First-principles data

FeZrRbAs2 (space group I-4m2), FM spin arrangement | PBE | density of states within about 0.4 eV of the Fermi level 0.497 states/eV per atom | spin polarisation near the Fermi level -88.88 % | largest spin moment on one atom 2.958 μB
ordered Si0.5Ge2.5C (space group P3m1) | GFN1-xTB (tight binding) | density of states within about 0.4 eV of the Fermi level 0.397 states/eV per atom
ordered MoReS0.5Se3.5 (space group P3m1) | r2SCAN+D3(BJ) | density of states within about 0.4 eV of the Fermi level 0.560 states/eV per atom
VHf2TiO8 (space group P2) | PBEsol (remark: doubtful: the average over energy may be far from the value at the Fermi level itself, and can even change the other way) | density of states within about 0.4 eV of the Fermi level 0.276 states/eV per atom | spin polarisation near the Fermi level 97.19 %
Co3Ru5MoNb3 (space group Pmm2), -1% [001] uniaxial strain | revTPSS | density of states within about 0.4 eV of the Fermi level 1.042 states/eV per atom | energy relative to the unstrained cell 0.944 meV/atom | uniaxial stress, positive in tension -2.022 GPa
GeSi7C7Sn (space group P3m1) | PBEsol | density of states within about 0.4 eV of the Fermi level 0.137 states/eV per atom
Mo2WTaSe8 (space group Pmm2) | LDA (remark: doubtful) | density of states within about 0.4 eV of the Fermi level 0.267 states/eV per atom
Ti7C3N4 (space group I4mm) | r²SCAN | density of states within about 0.4 eV of the Fermi level 0.311 states/eV per atom
GaAuTe2 (space group I41/amd) | PBEsol (remark: doubtful: the k-mesh, or the interpolation on it, may be too coarse) | density of states within about 0.4 eV of the Fermi level 0.457 states/eV per atom
AlCo2Ta (space group P4/mmm), spins antiparallel between neighbouring (100) planes | PBEsol | density of states within about 0.4 eV of the Fermi level 0.933 states/eV per atom | largest spin moment on one atom 0.000 μB | energy relative to the ferromagnetic start -5.90 meV per Co atom [measured: AlCo2Ta (Fm-3m): ordered moment 0.75 μB (for Co)]
Nb3ReS8 (space group P-6m2), at 1.5 GPa | rev-vdW-DF2 | density of states within about 0.4 eV of the Fermi level 0.663 states/eV per atom
Sn7Si5 (space group P3m1), -2.4% uniaxial strain along [11-20] | BLYP (remark: doubtful: the k-mesh, or the interpolation on it, may be too coarse) | density of states within about 0.4 eV of the Fermi level 0.189 states/eV per atom